First-principles data

SiBr₂Cl (C2/m), under 2 GPa / LDA / lowest Γ-point phonon frequency excluding acoustic modes (imaginary reported as negative): 47.43 cm⁻¹
Cu₆AuAl (P6̄m2) / PET-OMAD-S (machine-learned potential) (remark: without LO-TO splitting) / highest optical phonon frequency at Γ: 275 cm⁻¹
Ag₂CdPbS₂Se₂ (Fmm2), [100], [010] shear strain component = +3.6% / v2-sregTM / near-Fermi-level density of states (DOS, window half-width ≈ 0.2 eV): 0.110 states/eV per atom
HfAu2 (I4/mmm) / BEEF-vdW / average volume per atom: 19.0 Å³/atom
Ba₃CaSe₄ (Pm3̄m) / OFR2 / CBM effective mass: 0.42 m_0
NbHfCN (R3m) / LDA / near-Fermi-level density of states (DOS, window half-width ≈ 0.2 eV): 0.322 states/eV per atom / average electron speed at the Fermi level: 6.876 10⁵ m/s
Pb5S2Se3 (R3m) / r2SCAN+SOC / formation energy: -0.41 eV/atom
Ti₂PtAuIn₂ (P6̄m2) / r²SCAN / near-Fermi-level density of states (DOS, window half-width ≈ 0.2 eV): 0.748 states/eV per atom / ħω_p (directional average): 4.569 eV / free-carrier plasma energy in the ab plane: 2.983 eV / ħω_p,c: 6.696 eV / bulk resistivity × MFP, directional mean: 10.71 10⁻¹⁶ Ω m² / (ρλ)_ab: 24.78 10⁻¹⁶ Ω m²
Ca₂CuO₃ (dicalcium cuprate) (Immm) / r²SCAN / lattice parameter a: 3.248 Å / unit-cell parameter b: 3.784 Å / unit-cell edge length c: 12.10 Å / theoretical density: 4.281 g/cc / mean NN distance: 2.046 Å / shortest bond length from Cu to its first coordination sphere: 1.892 Å; vs experimental value: a = 3.259, b = 3.779, c = 12.239 Å (diffraction, on the paper's own axes), density = 4.28 g/cm³ (single crystal, directly measured density)
SrAl₂SnO₆ (R3̄) / MACE-MPA-0+D3(BJ) (machine-learned potential) / Voigt–Reuss–Hill shear modulus: 56.57 GPa / E_VRH: 145.9 GPa / C11: 274.4 GPa / C12: 97.91 GPa / C13: 41.73 GPa / C33: 172.4 GPa
SrTiPt2Al (I-4m2) / r2SCAN-L / formation energy: -0.90 eV/atom
Os₃As₂ (P3̄m1), [0001], [112̄0] shear strain component = +4.5% / HISS / near-Fermi-level density of states (DOS, window half-width ≈ 0.2 eV): 0.396 states/eV per atom / strain energy per atom: 12.29 meV per atom / shear stress τ: 6.214 GPa
Ag₂Bi₂SeTe₃ (C2/m) / mBEEF (remark: doubtful: it includes the strain energy of another functional's geometry) / formation energy: -0.14 eV/atom
Sn₄SiGe₃ (Pmm2) / SevenNet-l3i5 (machine-learned potential) / lowest Γ-point phonon frequency excluding acoustic modes (imaginary reported as negative): 28.86 cm⁻¹
HfNbSn (I4/mmm) / r²SCAN / calculated VBM–CBM gap: 0.00 eV
Zr₂ZnN (R3̄m) / PET-MAD-S 1.6 (machine-learned potential) / C44: 87.25 GPa / Poisson's ratio (Hill): 0.217 / vL (polycrystal): 5.668 km s⁻¹ / transverse elastic wave velocity in the polycrystal: 3.406 km s⁻¹ / elastic-constant Debye temperature TD: 444.3 K